Calculated properties

At the PBE level, Li2BaSi4 in No. 46 shows a density of 2.688 g/cm³, a mean distance to the nearest neighbour of 2.620 Å, a lattice constant a of 9.129 Å, a lattice constant b of 17.11 Å, a lattice constant c of 8.337 Å and a mean distance from the Li site to its first shell of neighbours of 3.144 Å. According to PBE, MgBeSe4 in P21/c has a density of 4.813 g/cm³, a mean distance to the nearest neighbour of 2.464 Å, a lattice constant a of 6.190 Å, a lattice constant b of 6.237 Å, a lattice constant c of 6.242 Å and a β of the conventional cell of 90.27 °. At the rev-vdW-DF2 level, CoBr2 (cobalt(II) bromide) in No. 164 shows a density of 5.105 g/cm³, a mean distance to the nearest neighbour of 2.565 Å, a lattice constant a of 3.680 Å, a lattice constant c of 6.066 Å and a mean distance from the Co site to its 6 nearest neighbours of 2.565 Å. Experiment gives it a density of 4.909 g/cm³ (hexagonal, 298 K) and a = 3.69 Å. At the PBEsol level, rock-salt SrTe in Fm-3m shows a density of 4.961 g/cm³, a mean distance to the nearest neighbour of 3.303 Å, a lattice constant a of 6.605 Å and a mean distance from the Te site to its 6 nearest neighbours of 3.303 Å. Experimentally, SrTe (Fm-3m) has a density of 4.83 g/cm³ (rock-salt) and a = 6.66 Å (NaCl type, 298 K). At the PBEsol level, Ni3Si5Bi in No. 156 shows a density of 6.435 g/cm³, a mean distance to the nearest neighbour of 2.336 Å, a lattice constant a of 3.812 Å, a lattice constant c of 10.78 Å and a mean distance from the Bi site to its 10 nearest neighbours of 3.034 Å. At the PBEsol level, La2FeAlO6 in P4/mmm shows a density of 6.982 g/cm³, a mean distance to the nearest neighbour of 2.042 Å, a lattice constant a of 3.775 Å, a lattice constant c of 7.620 Å and a mean distance from the Fe site to its 6 nearest neighbours of 1.901 Å. According to r2SCAN+D3(BJ), InB2N3 in No. 155 has a density of 3.528 g/cm³, a mean distance to the nearest neighbour of 1.564 Å, a lattice constant a of 4.425 Å, a lattice constant c of 29.72 Å and a mean distance from the In site to its 3 nearest neighbours of 2.145 Å. At the PBE level, InGaMgO4 in No. 160 shows a density of 5.359 g/cm³, a mean distance to the nearest neighbour of 2.011 Å, a lattice constant a of 3.384 Å, a lattice constant c of 25.58 Å and a mean distance from the Mg site to its 4 nearest neighbours of 2.004 Å. According to PBEsol, CsCl-type MgRh has a density of 7.209 g/cm³, a mean distance to the nearest neighbour of 2.670 Å, a lattice constant a of 3.083 Å and a mean distance from the Mg site to its 8 nearest neighbours of 2.670 Å. In experiments on it, a = 3.099 Å (X-ray powder diffraction). At the PBEsol level, TaTe2 (tantalum ditelluride) in No. 205 shows a density of 9.313 g/cm³, a mean distance to the nearest neighbour of 2.784 Å, a lattice constant a of 6.776 Å and a mean distance from the Ta site to its 6 nearest neighbours of 2.784 Å. Experiment gives TaTe2 (C2/m) a density of 9.4 g/cm³. At the PBEsol level, TiAl2 in Fm-3m shows a density of 2.906 g/cm³, a mean distance to the nearest neighbour of 2.664 Å, a lattice constant a of 6.152 Å and a mean distance from the Ti site to its 8 nearest neighbours of 2.664 Å. In the lab, TiAl2 (I41/amd) shows a density of 3.512 g/cm³ (X-ray density). According to PBEsol, TiTeO4 in Cmmm has a density of 5.452 g/cm³, a mean distance to the nearest neighbour of 2.001 Å, a lattice constant a of 6.798 Å, a lattice constant b of 6.810 Å, a lattice constant c of 3.151 Å and a mean distance from the Ti site to its 6 nearest neighbours of 1.988 Å. At the PBEsol level, PdAuBi8 in No. 21 shows a density of 11.60 g/cm³, a mean distance to the nearest neighbour of 2.916 Å, a lattice constant a of 6.658 Å, a lattice constant b of 12.59 Å, a lattice constant c of 6.744 Å and a mean distance from the Bi site to its 4 nearest neighbours of 3.105 Å. At the PBE level, ZnGeN2 (zinc germanium nitride) in No. 160 shows a density of 5.753 g/cm³, a mean distance to the nearest neighbour of 1.892 Å, a lattice constant a of 3.224 Å, a lattice constant c of 15.97 Å and a mean distance from the Zn site to its 4 nearest neighbours of 2.018 Å. According to rev-vdW-DF2, VMo3S8 in No. 187 has a density of 4.666 g/cm³, a mean distance to the nearest neighbour of 2.395 Å, a lattice constant a of 3.166 Å, a lattice constant c of 24.40 Å and a mean distance from the V site to its 6 nearest neighbours of 2.353 Å. At the PBEsol level, MgBe2H6 in No. 21 shows a density of 0.935 g/cm³, a mean distance to the nearest neighbour of 1.464 Å, a lattice constant a of 4.276 Å, a lattice constant b of 8.160 Å, a lattice constant c of 4.926 Å and a mean distance from the Mg site to its 4 nearest neighbours of 1.851 Å. At the PBE level, Pb2CdS2Se in No. 156 shows a density of 7.213 g/cm³, a mean distance to the nearest neighbour of 2.899 Å, a lattice constant a of 4.176 Å, a lattice constant c of 10.21 Å and a mean distance from the Cd site to its 6 nearest neighbours of 2.841 Å. According to r2SCAN, BaSrZr2O6 in P4/mmm has a density of 5.731 g/cm³, a mean distance to the nearest neighbour of 2.253 Å, a lattice constant a of 4.178 Å, a lattice constant c of 8.356 Å and a shortest distance from Zr to another atom of 2.062 Å. At the PBEsol level, VS2 (vanadium disulfide) in No. 205 (biaxially strained by -1% in the (001) plane) shows a density of 4.054 g/cm³, a mean distance to the nearest neighbour of 2.360 Å, a shortest distance from S to its first shell of neighbours of 2.360 Å, a longest distance from S to its first shell of neighbours of 2.621 Å and a strain normal to the (001) plane of 0.651 %. According to PBEsol, In4AsSb3 in No. 8 has a density of 5.664 g/cm³, a mean distance to the nearest neighbour of 2.731 Å, a lattice constant a of 15.03 Å, a lattice constant b of 4.535 Å, a lattice constant c of 7.856 Å and a β of the conventional cell of 100.1 °. According to PBE, Sn2Si5 in No. 74 has a density of 3.792 g/cm³, a mean distance to the nearest neighbour of 2.445 Å, a lattice constant a of 3.847 Å, a lattice constant b of 30.89 Å, a lattice constant c of 5.569 Å and a mean distance from the Sn site to its 4 nearest neighbours of 2.881 Å. At the PBE level, TaMo2Co8Ni in No. 25 shows a density of 10.62 g/cm³, a mean distance to the nearest neighbour of 2.522 Å, a lattice constant a of 3.581 Å, a lattice constant b of 3.623 Å, a lattice constant c of 10.88 Å and a mean distance from the Mo site to its 12 nearest neighbours of 2.539 Å. According to r2SCAN, Pb2ScTaO6 (lead scandium tantalate) in No. 123 has a density of 9.065 g/cm³, a mean distance to the nearest neighbour of 2.145 Å, a lattice constant a of 4.056 Å, a lattice constant c of 8.197 Å and a mean distance from the Sc site to its 6 nearest neighbours of 2.065 Å. At the PBEsol level, In3AlS4 in No. 121 shows a density of 4.470 g/cm³, a mean distance to the nearest neighbour of 2.521 Å, a lattice constant a of 7.693 Å, a lattice constant c of 6.273 Å and a mean distance from the S site to its 2 nearest neighbours of 2.383 Å.